Formula; Symmetry; Case; experimental value; Functional; Remark; Result
orthorhombic Cu2GeSe3; Imm2; Li substituting for Ge, 1 in 5; -; GAM; doubtful: it includes the strain energy of another functional's geometry; energy of substitution -0.36 eV
tetragonal ScRh2CoB (scandium rhodium cobalt boride); P4/mmm; neutral antisite Sc on the Co sublattice, 30-atom cell, from the pure elements; -; PBEsol; -; ΔE_f 0.47 eV
rhombohedral intermetallic Sc4Rh2CoPd; R-3m; (10-10) face, 3.9 Å film; -; PBEsol; -; average DOS within approximately ±0.2 eV of the Fermi level 0.797 states/eV per atom
Cd2SeTe; Cm; (010) surface, 11.1 Å film; -; HSE06; -; conduction band minimum below the vacuum level 3.88 eV
Po; R-3m; -; band gap 0 eV (β, simple rhombohedral, metallic, no gap); PBEsol+SOC; -; calculated band-gap energy 0.00 eV
monoclinic Zr5NbC5 (zirconium niobium carbide); C2/m; -; -; r2SCAN; -; "unit-cell parameter a 10.41 Å; unit-cell edge length b 4.662 Å; length of lattice vector c 6.609 Å"
ilmenite-type MgGeO3; R-3; Mo on the Mg site, 1 in 8; -; PBEsol+DMFT; -; "maximum PM-phase persistent d-shell moment 1.898 μB; largest instantaneous d-electron local moment 2.098 μB"
tetragonal intermetallic CaPt2Ga2; P4/nmm; (100) face, 6.1 Å film; -; HISS+SOC; -; calculated band-gap energy 0.00 eV
tetragonal VO2 (vanadium oxide); I4/m; (101) face, 8.1 Å film; -; r2SCAN; -; net magnetic moment μ 0.33 μ_B/atom
hexagonal CdO (cadmium oxide); P6_3/m; (0001) face, 7.4 Å film; CdO (Fm-3m): mean surface energy 0.5 J/m² (rough surface enthalpy from heat of dissolution of powder, heat of solution calorimetry); PBEsol+D3(BJ); doubtful: it includes the strain energy of another functional's geometry; surface energy per unit area 0.95 J/m²
ilmenite NiTiO3; R-3; -; ordered moment 2.25 μB (powder, for Ni, neutron diffraction); HSE06; not the ground state; "calculated max. energy gap near E_F 4.074 eV; calculated electronic gap between occupied and empty levels 4.074 eV; max. atomic spin moment m_s 1.740 μB"
MoB (molybdenum boride); -; thin film exposing the (100) face, about 8 Å thick, with Ta for the outermost Mo; -; PBEsol; -; E_vac − E_F 4.64 eV
monoclinic LaVO4 (lanthanum vanadium oxide); P2_1/c; W on the vanadium site, 1 in 4; -; PBEsol; -; "total spin magnetic moment of the cell 1 μB; max. atomic spin moment m_s 0.459 μB"
cubic CsBH4; F-43m; (001) face, 7.2 Å film; -; r2SCAN+D3(BJ); -; calculated min. direct gap 6.146 eV
monoclinic NiBr2 (nickel bromide); P2_1/c; -; NiBr2 (phase not stated): band gap 3.5 eV (charge-transfer gap); HSE06; -; calculated band-gap energy 2.03 eV
monoclinic SrLaCuTe3 (strontium lanthanum copper telluride); P2_1/m; -; -; r2SCAN-L; doubtful: it includes the strain energy of another functional's geometry; E_form -1.40 eV per atom
Mo5Ge3C; P63/mcm; neutral C vacancy, 36-atom cell, from the pure elements; -; LDA; doubtful: it includes the strain energy of another functional's geometry; ΔE_f 0.80 eV
tetragonal Y6ZnGeN8; P-42m; neutral Y self-interstitial, 32-atom cell; -; HSE06; doubtful: the moment doesn't fit the electron count, so bands are partly filled on this k-mesh; "calculated max. energy gap near E_F 1.234 eV; calculated electronic gap between occupied and empty levels 0.000 eV; total spin magnetic moment of the cell 2.75 μB; max. atomic spin moment m_s 0.108 μB"
NaCl-type USb; -; (001) face, 9.1 Å film; -; PBEsol+SOC; -; surface energy per unit area 0.89 J/m²
tetragonal Eu2MgSi2O7; P-42_1m; La on the Eu site, 1 in 8; -; PBEsol; -; energy of substitution 0.80 eV
RuNiSi (ruthenium nickel silicide); -; thin film exposing the (001) face, about 10 Å thick (on the ordered crystal's own axes), with Ir for the outermost Ni; -; r2SCAN; -; E_vac − E_F 4.86 eV
orthorhombic intermetallic Au2AgIn2; Pmmn; neutral In self-interstitial, 30-atom cell, from the pure elements; -; PET-OMat-S (machine-learned potential); -; ΔE_f 0.57 eV
hexagonal intermetallic CoPdNi2; P-6m2; (11-20) face, 6.4 Å film; -; vdW-DF-C09; -; E_vac − E_F 4.42 eV
triclinic intermetallic LaPdAl11; P-1; neutral Al vacancy (next to 10 Al), 26-atom cell, from the pure elements; -; r2SCAN+rVV10; -; ΔE_f 0.35 eV